{"compound": "Co8Ni12Cu3B6", "space_group": "Fm-3m", "method": "PBEsol", "atomic volume [A^3/atom]": 9.5}
{"compound": "VZr2NaF11", "space_group": "C2/m", "method": "r²SCAN+U", "atomic volume [A^3/atom]": 14.5}
{"compound": "V4NaO10", "space_group": "P21/c", "method": "r²SCAN+U", "atomic volume [A^3/atom]": 10.7}
{"compound": "PbPd2", "space_group": "Pnma", "method": "r2SCAN", "atomic volume [A^3/atom]": 18.3}
{"compound": "InCu2La2", "space_group": "P4/mbm", "method": "r2SCAN", "atomic volume [A^3/atom]": 24.3, "experiment": "volume 24.39 Å³/atom (diffraction)"}
{"compound": "CoSrF6", "space_group": "R-3m", "method": "r²SCAN+U", "atomic volume [A^3/atom]": 12.2}
{"compound": "RhFe2P", "space_group": "I-4", "method": "r2SCAN", "atomic volume [A^3/atom]": 12.5}
{"compound": "InBiRb2F6", "space_group": "C2/m", "method": "r2SCAN", "atomic volume [A^3/atom]": 22.1}
{"compound": "As3S6I", "space_group": "P-1", "method": "r²SCAN+D4", "atomic volume [A^3/atom]": 29.1}
{"compound": "Ga2ZnIr", "space_group": "P42/mnm", "system": "non-spin-polarized", "method": "PBE", "atomic volume [A^3/atom]": 18.1}
{"compound": "vanadium(IV) oxide (VO2)", "space_group": "Pnma", "method": "PBE", "atomic volume [A^3/atom]": 9.1, "experiment": "VO2 (P21/c): volume 9.79 Å³/atom (diffraction)"}
{"compound": "strontium zirconium trioxide (SrZrO3)", "space_group": "Pnma", "method": "r2SCAN", "atomic volume [A^3/atom]": 13.9, "experiment": "volume 13.79 Å³/atom (diffraction)"}
{"compound": "Na2MoO3(SeO3)", "space_group": "P213", "method": "r²SCAN+U", "atomic volume [A^3/atom]": 14.5, "experiment": "volume 14.69 Å³/atom (diffraction)"}
{"compound": "copper indium phosphorus selenide (CuInP2Se6)", "space_group": "P-31c", "method": "r2SCAN", "atomic volume [A^3/atom]": 24.7}
{"compound": "Hf9Se", "space_group": "P-6m2", "method": "r2SCAN", "atomic volume [A^3/atom]": 22.0}
{"compound": "LaPt2Si", "space_group": "I41/amd", "method": "r2SCAN", "atomic volume [A^3/atom]": 20.0}
{"compound": "Bi4AuGd2", "space_group": "P-4m2", "method": "r2SCAN", "atomic volume [A^3/atom]": 29.1}
{"compound": "Mn2KAsS", "space_group": "I4mm", "method": "r2SCAN", "atomic volume [A^3/atom]": 22.9}
{"compound": "MgWF6", "space_group": "R-3", "method": "r²SCAN+U", "atomic volume [A^3/atom]": 13.4}
{"compound": "ThPO4I", "space_group": "Pca21", "method": "r²SCAN+rVV10", "atomic volume [A^3/atom]": 19.9}
{"compound": "K2CrMoO2F4", "space_group": "C2/m", "method": "PBE", "atomic volume [A^3/atom]": 14.9}
{"compound": "Tl2PbBr4", "space_group": "Cc", "method": "r²SCAN+rVV10", "atomic volume [A^3/atom]": 31.8}
{"compound": "Mo2Fe4O13", "space_group": "R-3", "method": "r2SCAN", "atomic volume [A^3/atom]": 13.0}
{"compound": "Mg4CsSb3", "space_group": "P4/mmm", "system": "non-spin-polarized", "method": "PBE", "atomic volume [A^3/atom]": 32.9}
{"compound": "NbB", "space_group": "I41/amd", "method": "r2SCAN", "atomic volume [A^3/atom]": 11.4, "experiment": "NbB (Cmcm): volume 11.39 Å³/atom (diffraction)"}
{"compound": "TiNaRb2F6", "space_group": "Immm", "method": "r²SCAN+U", "atomic volume [A^3/atom]": 15.4}
{"compound": "yttrium sesquioxide (Y2O3)", "space_group": "R-3c", "method": "PBE", "atomic volume [A^3/atom]": 14.8, "experiment": "Y2O3 (Ia-3): volume 14.87 Å³/atom (diffraction)"}
{"compound": "WTl3O3F3", "space_group": "R-3", "method": "r²SCAN+rVV10", "atomic volume [A^3/atom]": 17.8}
{"compound": "palladium phosphide sulfide (PdPS)", "space_group": "C2/c", "method": "r2SCAN", "atomic volume [A^3/atom]": 18.8}
{"compound": "Nb3TaLu4O16", "space_group": "P2", "method": "r²SCAN+rVV10", "atomic volume [A^3/atom]": 11.7}
{"compound": "VOF2", "space_group": "Cc", "method": "r2SCAN", "atomic volume [A^3/atom]": 12.6}
{"compound": "Be2V5B4", "space_group": "Immm", "method": "r2SCAN", "atomic volume [A^3/atom]": 9.3}